How well do first-principles methods describe Sr5Nb5O16 (Pmn21)?

Volume: calculated: r²SCAN 14.33 Å³/atom | measured: 14.15 Å³/atom (diffraction)